Q: What does r2SCAN+rVV10 give for ScPoBr (Pmmn)?
A: The average Bader volume per Sc atom is 11.8 Å^3, the average Bader volume per Po atom is 44.3 Å^3 and the average Bader volume per Br atom is 38.8 Å^3.

Q: What does DFT (r2SCAN) give for CuTiMg$_{14}$ (P$\bar{6}$m2, hexagonal)?
A: The C$_{11}$ is 74.9 GPa, the C$_{12}$ is 38.4 GPa, the C$_{13}$ is 18.2 GPa, the C$_{33}$ is 104 GPa and the C$_{44}$ is 26.8 GPa.

Q: What does r2SCAN+rVV10 give for C$_{17}$H$_{16}$N$_{4}$S (P$\bar{1}$, triclinic)?
A: The average Bader volume per C atom is 10.0 Å^3, the average Bader volume per H atom is 6.0 Å^3, the average Bader volume per N atom is 15.2 Å^3 and the average Bader volume per S atom is 31.6 Å^3.

Q: What does DFT (r2SCAN) give for ZnCu$_{2}$RuSc$_{4}$ (R$\bar{3}$m, rhombohedral)?
A: The small-sphere absorption in water over the 400–700 nm range is 19 μm²/μm³ and the small-sphere absorption in water over the 700–1350 nm range is 9.9 μm²/μm³.

Q: What does DFT (r2SCAN) give for ScAgS$_{2}$ (R$\bar{3}$m, rhombohedral)?
A: The basal-plane hole effective mass is 0.57 m0 and the c-axis hole effective mass is 0.55 m0.

Q: What does DFT (r2SCAN) give for MoVNb (I4mm, tetragonal)?
A: The shear modulus G is 34.2 GPa, the Young's modulus (Y) is 97.2 GPa, the Poisson's coefficient ν is 0.42, the crystal density is 8.53 g/cc, the bulk modulus B is 206 GPa and the universal anisotropy index A^U is 4.9.
As measured, MoVNb (alloy, Im-3m) has a shear modulus of 61.1 GPa (Hill average of constants from in-situ neutron diffraction), a Young's modulus of 167.9 GPa (Hill average of constants from in-situ neutron diffraction), a Poisson's ratio of 0.375 (Hill average of constants from in-situ neutron diffraction) and a bulk modulus of 223.1 GPa (from elastic constants measured by in-situ neutron diffraction).

Task: estimate the DFT (r2SCAN) result for Dion–Jacobson layered perovskite Nb$_{3}$Ca$_{2}$RbO$_{10}$.
Answer: basal-plane hole effective mass 2.3 m0

Task: estimate the r2SCAN+rVV10 result for NaCl-type TbSb.
Answer: small-sphere absorption in water over the 400–700 nm range 13 μm²/μm³ and small-sphere absorption in water over the 700–1350 nm range 5.3 μm²/μm³

Q: What does r2SCAN shifted to the HSE06 gap give for TaBiBaO$_{6}$ (P$\bar{3}$1c, trigonal)?
A: The n$_{∞}$ is 2.02, the electronic part of the relative permittivity (ε$_{el}$) is 4.09, the index of refraction at 589 nm is 2.11, the Δn (long-wavelength limit) is 0.177, the birefringence Δn at 589 nm is 0.224 and the ν$_{d}$ is 15.

Task: estimate the r2SCAN+U result for PaCo$_{3}$Na$_{4}$O$_{8}$ (C2/m, monoclinic).
Answer: effective density of states at the valence band edge at room temperature 5.3e+19 cm^-3, splitting between the top valence band and the next same-spin band 0.31 eV and absolute energy difference between the majority- and minority-spin VBMs 0.31 eV

Task: estimate the DFT (r2SCAN) result for Au$_{5}$Ca$_{3}$ (P$\bar{6}$2m, hexagonal).
Answer: small-sphere absorption in water over the 400–700 nm range 28 μm²/μm³ and small-sphere absorption in water over the 700–1350 nm range 9.0 μm²/μm³

Task: estimate the r2SCAN+rVV10 result for TlLi$_{2}$PSe$_{4}$ (I$\bar{4}$2m, tetragonal).
Answer: ⟨q$_{Bader}$⟩(Li) 0.89 e, ⟨q$_{Bader}$⟩(Tl) 0.56 e, ⟨q$_{Bader}$⟩(P) 0.55 e and ⟨q$_{Bader}$⟩(Se) -0.72 e

Q: What does DFT (r2SCAN) give for Fe$_{2}$Mg$_{3}$Sc$_{2}$ (Cmmm, orthorhombic)?
A: The ρ × λ (worst axis) is 126 ×10⁻¹⁶ Ω m².

Q: What does DFT (r2SCAN) give for CdK$_{2}$Si (Cmcm, orthorhombic)?
A: The energy above the hull (EAH) is 23 meV per atom, the crystal binding energy relative to isolated atoms is 1.95 eV/atom and the crystal density is 2.74 g/cc.

Task: estimate the DFT (r2SCAN) result for YbB$_{12}$ (Fm$\bar{3}$m, cubic).
Answer: E$_{form}$ -0.23 eV/atom

Task: estimate the r2SCAN+U result for Co$_{7}$Sb$_{2}$O$_{12}$ (C2, monoclinic).
Answer: net spin moment μ$_{S}$ from a spin-orbit calculation 3.00 μB per formula unit

Q: What does DFT (r2SCAN) give for Be$_{2}$TlRbF$_{6}$ (Imma, orthorhombic)?
A: The average Bader volume per Rb atom is 23.5 Å^3, the average Bader volume per Tl atom is 28.0 Å^3, the average Bader volume per Be atom is 1.3 Å^3 and the average Bader volume per F atom is 16.2 Å^3.

Q: What does r2SCAN+rVV10 give for SrHgI2 (R-3m)?
A: The m$_{n}$* parallel to the (001) plane is 0.59 m0.

Task: estimate the DFT (r2SCAN) result for La$_{5}$Ba (P4/mmm, tetragonal).
Answer: small-sphere absorption in water over the 400–700 nm range 17 μm²/μm³ and small-sphere absorption in water over the 700–1350 nm range 3.9 μm²/μm³

Task: estimate the r2SCAN+U result for RbUS$_{2}$O$_{8}$ (P6$_{3}$/mmc, hexagonal).
Answer: absolute value of the nuclear quadrupole coupling constant of sulfur 1.21 MHz and maximum sulfur nuclear quadrupole resonance (NQR) frequency 0.607 MHz

Q: What does hybrid DFT (HSE06) give for Ge$_{4}$SeS$_{3}$ (Pm, monoclinic)?
A: The theoretical E$_{g}$ is 1.08 eV.

Q: What does DFT (r2SCAN) give for GaSc$_{4}$S$_{2}$ (Cmcm, orthorhombic)?
A: The interband part of Im ε(ω) at a photon energy of 3 eV is 8.9 and the interband part of Im ε(ω) at a photon energy of 5 eV is 7.4.

Task: estimate the DFT (r2SCAN) result for Ag$_{5}$Mg$_{12}$Sr$_{2}$ (R$\bar{3}$m, rhombohedral).
Answer: density of electronic states at ε$_{F}$ 0.41 per eV per atom

Task: estimate the DFT (r2SCAN) result for W2RhIr5 (Amm2).
Answer: small-sphere absorption in water over the 400–700 nm range 6.0 μm²/μm³ and small-sphere absorption in water over the 700–1350 nm range 3.5 μm²/μm³

Task: estimate the DFT (r2SCAN) result for RhSc$_{3}$Li$_{3}$O$_{8}$ (R$\bar{3}$m, rhombohedral).
Answer: basal-plane hole effective mass 2.8 m0

Q: What does r2SCAN+rVV10 give for HgKRbBr$_{4}$ (P2$_{1}$/m, monoclinic)?
A: The E$_{form}$ is -1.37 eV/atom.

Task: estimate the r2SCAN+U+rVV10 shifted to the HSE06 gap result for MnHg$_{2}$RbBr$_{8}$ (P$\bar{1}$, triclinic).
Answer: theoretical offset of the absorption onset above the band gap 0.40 eV, direct-transition absorption onset at α = 10 × 10⁴ cm⁻¹ 1.89 eV, α$_{direct}$ at λ = 589 nm 14 per μm and ideal solar cell efficiency η (thickness L = 0.5 μm, direct absorption) 22.0 %

Q: What does hybrid DFT (HSE06) give for Bi$_{2}$GdO$_{4}$Cl (P4/mmm, tetragonal)?
A: The theoretical E$_{g}$ is 2.35 eV.
Experiment gives Bi2GdO4Cl (P4/mmm) a band gap of 2.34 eV (powder, diffuse reflectance).

Task: estimate the DFT (r2SCAN) result for YNi4Pt (F-43m).
Answer: μ_0M_s 0.29 T and electron spin polarisation at ε$_{F}$ -67 %

Task: estimate the r2SCAN+U result for RaGdMn2O5 (P4/mmm).
Answer: real relative permittivity (n² − k²) at 633 nm 3.5 and Im(ε) at 633 nm 0.25

Q: What does DFT (r2SCAN) give for AgCu$_{2}$PdSc$_{4}$ (R$\bar{3}$m, rhombohedral)?
A: The shear modulus G is 37.0 GPa, the Young's modulus (Y) is 98.8 GPa, the Poisson's coefficient ν is 0.34, the crystal density is 6.02 g/cc, the bulk modulus B is 100 GPa and the universal anisotropy index A^U is 0.16.

Q: What does r2SCAN+U give for CeTl$_{2}$KCl$_{6}$ (P2$_{1}$/c, monoclinic)?
A: The DOS effective mass m$_{d}$* of the conduction band is 34 m0, the effective DOS N$_{c}$ (T = 300 K) is 4.9e+21 cm^-3, the separation between the lowest conduction band and the next one of the same spin is 0.00 eV, the spin splitting between the conduction band edges is 0.82 eV, the hole DOS mass m$_{dh}$ is 22 m0 and the effective density of states at the valence band edge at room temperature is 2.7e+21 cm^-3.